Calculated properties

Q: What does PBEsol+SOC give for tetragonal Fe2NiZnC [P4/mmm, no. 123] (on the lattice of Fe2NiZnN)?
A: The electronic DOS in a window of about ±0.2 eV centered on the Fermi energy is 0.809 states/eV per atom, the max. atomic spin moment m_s is 1.362 μB and the largest magnitude of the atomic orbital moment μ_L is 0.019 μB.

Task: estimate the r2SCAN meta-GGA result for TlHBr2 [I4/mcm].
Answer: ΔE_f -0.73 eV atom⁻¹

Task: estimate the DFT (PBEsol) result for orthorhombic Au3Ag2Zn [Cmmm, no. 65] (-0.5% uniaxial strain along [100]).
Answer: volume 16.3 A^3/atom

Task: estimate the HSE06 hybrid DFT result for tetragonal InGa2 [I4/mmm, no. 139] (remark: doubtful: it relaxed to a cell whose proportions differ from the given one's by over 8%).
Answer: electronic DOS in a window of about ±0.2 eV centered on the Fermi energy 0.388 states/eV per atom, average electron speed at the Fermi level 14.12 10⁵ m/s, elastic tensor component C11 33.62 GPa, elastic tensor component C12 58.66 GPa, elastic tensor component C13 49.64 GPa and elastic tensor component C33 51.63 GPa

Q: What does HSE06+D3(BJ) give for B3N2P [Fmm2] (at 3 GPa)?
A: The strong optical absorption onset E_onset at 10 μm⁻¹ is 3.196 eV, the reflectance at 589 nm is 21.25 %, the refractive index at a wavelength of 589 nm is 2.710, the extinction coefficient at 589 nm is 0.002, the refractive index at a wavelength of 193 nm is 1.980 and the extinction coefficient at 193 nm is 0.954.

Task: estimate the DFT (PBEsol) result for hexagonal FeGe [P6/mmm] (+0.8% uniaxial strain along [11-20]).
Answer: volume 13.9 A^3/atom
In experiments on unstrained FeGe (P213), the volume is 12.89 Å³/atom (diffraction).

Q: What does r2SCAN meta-GGA give for Mn5In [Cmmm] (-1% uniaxial strain along [010]) (remark: doubtful: it relaxed to a cell whose proportions differ from the given one's by over 8%)?
A: The electronic DOS in a window of about ±0.2 eV centered on the Fermi energy is 0.512 states/eV per atom, the DOS spin polarization near E_F is -22.30 %, the max. atomic spin moment m_s is 4.108 μB, the strain-induced change in total energy is 0.202 meV atom⁻¹ and the uniaxial stress (tension positive) is -0.464 GPa.

Q: What does DFT (PBEsol) give for 8H-silicon carbide (+5.4% shear strain between [11-20] and [1-100])?
A: The strong optical absorption onset E_onset at 10 μm⁻¹ is 4.468 eV, the reflectance at 589 nm is 23.02 %, the refractive index at a wavelength of 589 nm is 2.844, the extinction coefficient at 589 nm is 0.000, the refractive index at a wavelength of 193 nm is 3.942 and the extinction coefficient at 193 nm is 2.236.
In the lab, unstrained SiC (moissanite, P63mc) shows a refractive index of 2.67.

Q: What does DFT (PBEsol) give for SnCd3Se4 [I4/mmm] (-3% biaxial strain in the (001) plane, other dimensions held)?
A: The electronic DOS in a window of about ±0.2 eV centered on the Fermi energy is 0.189 states/eV per atom, the strain-induced change in total energy is 24.14 meV atom⁻¹ and the average in-plane stress (tensile positive) is -5.854 GPa.

Task: estimate the DFT (PBEsol) result for orthorhombic Pb2CdS2Se [Imm2, no. 44].
Answer: hole effective mass (harmonic mean over directions) 0.211 mₑ

Q: What does SevenNet-l3i5 (machine-learned potential) give for monoclinic Cd4HfGeO8 [C2/m, no. 12] (remark: without LO-TO splitting)?
A: The ω_max(Γ) is 634 cm⁻¹.

Q: What does DFT (PBEsol) give for Ba2GeTe3 [P-3m1] (remark: without LO-TO splitting)?
A: The ω_max(Γ) is 136 cm⁻¹.

Task: estimate the WC result for cubic LiHfRhGe [F-43m, no. 216].
Answer: ΔE_f -0.74 eV atom⁻¹

Task: estimate the DFT (PBEsol) result for InAlPAs [P3m1].
Answer: electron effective mass m* 0.09 mₑ

Task: estimate the r2SCAN+rVV10 result for orthorhombic MoS3 (molybdenum trisulfide) [Pnma, no. 62].
Answer: volume 24.4 A^3/atom

Task: estimate the CHGNet 0.3.0 (machine-learned potential) result for tetragonal CdZnGe2As4 [I-4, no. 82] (+1.6% uniaxial strain along [001]).
Answer: volume 25.2 A^3/atom

Task: estimate the r2SCAN meta-GGA result for trigonal FrKNaBi [P-3m1, no. 164] (on the lattice of FrKNaSb).
Answer: elastic tensor component C33 14.06 GPa, elastic tensor component C44 8.05 GPa, ν (Hill average) 0.247, longitudinal sound speed in the polycrystalline material 2.246 km s⁻¹, aggregate shear-wave velocity V_S 1.302 km s⁻¹ and θ_D^el 122.2 K

Task: estimate the BEEF-vdW result for orthorhombic palladium monogermanide (-3.6% biaxial strain in the (001) plane).
Answer: electronic DOS in a window of about ±0.2 eV centered on the Fermi energy 0.345 states/eV per atom, strain-induced change in total energy 19.68 meV atom⁻¹ and average in-plane stress (tensile positive) -5.117 GPa

Q: What does r2SCAN meta-GGA give for MoAlO2 [R-3m] (at 16 GPa)?
A: The electronic DOS in a window of about ±0.2 eV centered on the Fermi energy is 0.230 states/eV per atom and the average electron speed at the Fermi level is 7.088 10⁵ m/s.

Q: What does PET-MAD-S 1.6 (machine-learned potential) give for B5N4Sb [Imm2]?
A: The ΔE_f is -0.34 eV atom⁻¹.

Task: estimate the DFT (PBEsol) result for monoclinic Hf4Co2NiPt [Pm, no. 6] (at 20 GPa).
Answer: volume 14.7 A^3/atom

Task: estimate the r2SCAN meta-GGA result for monoclinic PbSi4O9 [C2, no. 5].
Answer: bulk modulus K 150 GPa

Q: What does r2SCAN+D3(BJ) give for orthorhombic CH3Cl3Sn [Pnma, no. 62] (at 2 GPa)?
A: The electron effective mass m* is 0.70 mₑ.

Task: estimate the OFR2 result for trigonal ZrNbSe2Te2 [P-3m1, no. 164] (remark: doubtful: it includes the strain energy of another functional's geometry).
Answer: ΔE_f -0.87 eV atom⁻¹